According to sX-LDA, orthorhombic InN4Sc2Y (Cmmm, #65) (+0.5% biaxial strain in the (001) plane) has a volume of 12.2 Å³/atom.

At the PBEsol level, orthorhombic CdSSeZn (Pmc2_1, #26) shows a volume of 23.4 Å³/atom.

According to r²SCAN+D3(BJ), monoclinic Al5GaTe6 (Cm, #8) has a volume of 31.3 Å³/atom.

According to HSE06, hexagonal SeV (P6_3/mmc, #194) (+2% uniaxial strain along [0001]) (remark: not the ground state) has a volume of 19.6 Å³/atom. Experimentally, unstrained SeV (P63/mmc) has a volume of 16.59 Å³/atom (diffraction).

According to optPBE-vdW, rhombohedral CuNiSi4 (R-3m, #166) has a volume of 14.6 Å³/atom.

At the PBEsol level, orthorhombic CoPSe (Pmn2_1, #31) shows a volume of 14.4 Å³/atom.

According to N12, tetragonal InPd2Sn (P4/mmm, #123) has a volume of 17.8 Å³/atom.

At the LDA level, Ga4TeSe2S (Pm) shows a volume of 24.4 Å³/atom.

At the rev-vdW-DF2 level, LiGaSeS (I212121) shows a volume of 21.9 Å³/atom.

At the OFR2 level, double perovskite AgCs2F6In (Fm-3m, #225) shows a volume of 18.2 Å³/atom.

At the r²SCAN+D3(BJ) level, NaAlS2 (P-4m2) shows a volume of 22.4 Å³/atom.

At the PBEsol level, MgFeO4 (Pnc2) shows a volume of 9.8 Å³/atom.

At the r2SCAN level, hexagonal Co3Ga2Sr (P6/mmm, #191) (remark: doubtful) shows a volume of 16.2 Å³/atom.

At the r2SCAN level, orthorhombic Ag3Mo (Pmmm, #47) shows a volume of 16.8 Å³/atom.

At the PBEsol level, rhombohedral Al6As3GaP4 (R3m, #160) (+1% biaxial strain in the (11-20) plane) shows a volume of 21.7 Å³/atom.

According to LDA, cubic GeRhV (F-43m, #216) has a volume of 15.3 Å³/atom.

At the HSE06 level, rhombohedral Fr4P2Zn (R-3m, #166) shows a volume of 45.7 Å³/atom.

At the PET-OMat-S (machine-learned potential) level, trigonal In4N3P (P3m1, #156) shows a volume of 18.4 Å³/atom.

At the PBEsol level, hexagonal CN2O2Y2 (P6_3/mmc, #194) (+2.25% uniaxial strain along [0001]) shows a volume of 13.8 Å³/atom.

At the r²SCAN+D3(BJ)-ATM level, triclinic AlGaIn2Se6 (P1, #1) shows a volume of 27.1 Å³/atom.

According to SevenNet-l3i5 (machine-learned potential), rhombohedral CuLaO3 has a volume of 11.8 Å³/atom. Measurements on CuLaO3 (R-3c) find a volume of 11.54 Å³/atom (diffraction).

At the revTPSS level, trigonal CF2In2 (P-3m1, #164) shows a volume of 13.2 Å³/atom.

At the PET-MAD-S 1.6 (machine-learned potential) level, B3N2P (I-4m2) shows a volume of 7.6 Å³/atom.

At the LDA level, rutile O2V (P4_2/mnm, #136) (at 4.5 GPa) shows a volume of 9.2 Å³/atom. In the lab, O2V (P42/mnm) at ambient pressure shows a volume of 9.77 Å³/atom (diffraction).